1. tetragonal SRO [I4/mcm, #140]: r2SCAN meta-GGA electronic density of states near the Fermi level (within about 0.4 eV) 0.281 states/eV per atom, DOS spin polarization near EF -75.36 %, maximum atom-resolved spin moment 1.114 μB [expt.: SrRuO3 (Pnma): ordered moment = 1.4 μB (for Ru, neutron powder diffraction)]